{"compound": "SnAlFe₁₄", "space_group": "Cmmm", "system": "under biaxial strain of +2% in the (010) plane", "method": "CHGNet 0.3.0 (machine-learned potential)", "average volume per atom [Å³ per atom]": 12}
{"compound": "Cu₂SrBa₃O₆", "space_group": "C2", "method": "MACE-MPA-0 (machine-learned potential)", "average volume per atom [Å³ per atom]": 17}
{"compound": "Sn₂Cd₂PSb₃", "space_group": "C2", "system": "under biaxial strain of +2.4% in the (001) plane", "method": "SOGGA", "average volume per atom [Å³ per atom]": 32}
{"compound": "InCuSbO₄", "space_group": "Imma", "method": "DFT-r2SCAN", "average volume per atom [Å³ per atom]": 14}
{"compound": "Si₆CSn₄Ge", "space_group": "P1", "method": "DFT-r2SCAN", "average volume per atom [Å³ per atom]": 22}
{"compound": "orthorhombic Sb₂Se₃", "space_group": "Pnma", "method": "rev-vdW-DF2", "average volume per atom [Å³ per atom]": 27, "experiment": "volume = 26.92 Å³/atom (diffraction)"}
{"compound": "Pt₃Rh", "space_group": "Pm-3m", "system": "under biaxial strain of +2.4% in the (001) plane", "method": "HISS", "average volume per atom [Å³ per atom]": 15}
{"compound": "Al₄Mo", "space_group": "I4/m", "method": "mBEEF", "average volume per atom [Å³ per atom]": 15}
{"compound": "AgYTe₂", "space_group": "P-3m1", "method": "AM05+U", "average volume per atom [Å³ per atom]": 27}
{"compound": "CuAu-ordered InCuS₂", "system": "under uniaxial strain of -1% in the [110] direction", "method": "DFT-PBEsol", "average volume per atom [Å³ per atom]": 21, "experiment": "unstrained InCuS2 (I-42d): volume = 21.20 Å³/atom (diffraction)"}
{"compound": "PbMgS₂", "space_group": "Pmc2₁", "method": "vdW-DF3-opt1", "average volume per atom [Å³ per atom]": 27}
{"compound": "Pt₃SnS₃Se₅", "space_group": "Pm", "system": "under biaxial strain of +2% in the (001) plane", "method": "r2SCAN+D3(BJ)", "average volume per atom [Å³ per atom]": 22}